{"formula": "TiSi3O8", "sg": "P-4", "xc": "DFT (PBE)", "cell volume per atom [Å^3/atom]": 17.6}
{"formula": "CdBiO2Cl", "sg": "Cmcm", "xc": "DFT (LDA)", "cell volume per atom [Å^3/atom]": 16.9, "experimental value": "CdBiO2Cl (P21/m): volume = 18.65 Å³/atom (293 K, diffraction)"}
{"formula": "AgCuN", "sg": "P-6m2", "xc": "PET-OMAD-S (machine-learned potential)", "energy relative to the P63/mmc phase [meV per atom]": -178.7}
{"formula": "ZrMo3Fe3Sn6", "sg": "Cmm2", "xc": "PET-OMat-S (machine-learned potential)", "cell volume per atom [Å^3/atom]": 18.4}